Computed values

Calculations on MnGa in P213 with HISS yield a magnetization M of 2.08 μB per atom.
Calculations on Rb2InBiI6 in R-3 with DFT-r2SCAN yield a calculated minimum direct band gap of 1.208 eV.
Calculations on Sc2In2Ga3N7 in R3m with DFT-PBEsol (remark: doubtful) yield an average high-frequency dielectric constant of 9.752 and a direction-averaged n(0) of 3.123.
Calculations on Al7As5Sb2 in R3m (at 1.5 GPa) with HISS yield a calculated minimum direct band gap of 1.824 eV.
Calculations on Mg4RhNi in I422 with DFT-HSE06 (remark: without LO-TO splitting) yield an ω_max(Γ) of 309 1/cm.
With PET-MAD-S 1.6 (machine-learned potential), we obtain for Ge5Pb3C6 in Cm a V/N of 17.2 Å3/atom.
With DFT-HSE06, we obtain for KBeP in P63/mmc a calculated minimum direct band gap of 2.003 eV.
Calculations on ScY2AlO6 in C2/m with SG4 yield an electron effective mass m* of 0.90 mₑ.
Calculations on Ag2AlBSe4 in I-4 with r²SCAN-L (remark: doubtful: it includes the strain energy of another functional's geometry) yield a formation enthalpy of -0.39 eV/atom.
With AM05, we obtain for YTl2InCl6 in R3 an electron effective mass m* of 1.02 mₑ.
Calculations on ilmenite-type MgSiO3 (+2.25% shear strain between [11-20] and [0001]) with rigid-ion Morse (force field) (remark: without LO-TO splitting) yield an ω_max(Γ) of 920 1/cm. In experiments on unstrained MgSiO3 (R-3), the highest zone-centre phonon is 802 cm⁻¹ (powder, 293 K, Raman spectroscopy).
Calculations on BiAsSe3 in R3m with r²SCAN+D3(BJ) yield a lowest optical-branch frequency at the BZ center (negative for an imaginary mode) of 29.11 1/cm.
With AM05, we obtain for RbTlSe in R3m a m_h* (harmonic average over directions) of 0.910 mₑ.
With DFT (LDA), we obtain for PbCd3SSe3 in Pmm2 an electron effective mass m* of 0.47 mₑ.
With DFT-PBEsol, we obtain for Ta4NiCo in I422 a formation enthalpy of -0.26 eV/atom.
With DFT-r2SCAN, we obtain for ordered In0.6Al0.4P0.4As0.6 in Imm2 a V/N of 25.0 Å3/atom.
Calculations on Cs2TlVSe4 in I-42m (-0.75% uniaxial strain along [110]) with MACE-MPA-0+D3(BJ) (machine-learned potential) yield a V/N of 34.0 Å3/atom.
Calculations on RuNO2F6 in Cmmm with SevenNet-0+D3(BJ) (machine-learned potential) (remark: doubtful: it relaxed to a cell whose proportions differ from the given one's by over 8%) yield a V/N of 13.8 Å3/atom.
Calculations on ordered YInSe1.5S1.5 in Cm with r²SCAN+D3(BJ) yield a mean Se NN distance of 2.638 Å and a mean S NN distance of 2.524 Å.
Calculations on Al5Bi3Se3 in Pmm2 with PBEsol+D3(BJ) yield a V/N of 28.2 Å3/atom.
With DFT-r2SCAN, we obtain for Heusler FeCo2Ge (+2.4% uniaxial strain along [110], other dimensions held) a lowest optical-branch frequency at the BZ center (negative for an imaginary mode) of 194.0 1/cm.
With DFT-r2SCAN, we obtain for Ag4CdN2 in R-3m a formation enthalpy of 0.88 eV/atom.
Calculations on B2NP in I-42d (-2.4% biaxial strain in the (001) plane) with DFT-HSE06 yield a calculated VBM–CBM gap of 3.15 eV.
With EAM (force field), we obtain for CoAl3 in Cmcm (remark: without LO-TO splitting) an ω_max(Γ) of 316 1/cm.
Calculations on Mg2SeTe in R-3m (-2.4% biaxial strain in the (0001) plane) with DFT-PBEsol yield an E_strain of 10.95 meV per atom and an average in-plane stress (tensile positive) of -3.068 GPa.
With DFT-PBEsol, we obtain for KGaS2 in I4/mcm a calculated VBM–CBM gap of 2.75 eV.
Calculations on ordered Ga0.75Al0.25P0.25Sb0.75 in Amm2 (on the lattice of Ga3AlPAs3) with DFT-r2SCAN (remark: without LO-TO splitting) yield an ω_max(Γ) of 435 1/cm.
Calculations on TiRhAl2 in I4/mmm (at 4.5 GPa) with HISS yield a N(E) within ~0.2 eV of E_F of 0.418 states/eV per atom, an electron spin polarization in an energy window around E_F of 83.30 % and a maximum local spin moment of 0.986 μ_B.
With DFT-r2SCAN, we obtain for beta-Bi2Ti4O11 (+2% biaxial strain in the (001) plane, other dimensions held) a calculated VBM–CBM gap of 2.46 eV. When unstrained Bi2Ti4O11 (monoclinic, C2/c) is measured, the optical gap is 3.24 eV (powder, UV-Vis diffuse reflectance).
With DFT (LDA), we obtain for Cs2MoF5 in P4/mmm (remark: not the ground state; doubtful) a m_h* (harmonic average over directions) of 2.634 mₑ.
With DFT-r2SCAN, we obtain for ordered Hg0.25Zn0.75S0.25Se0.75 in P3m1 a calculated VBM–CBM gap of 0.65 eV.
Calculations on Pb7S2Se3Te2 in R3m with HSE12s yield an electron effective mass m* of 0.49 mₑ.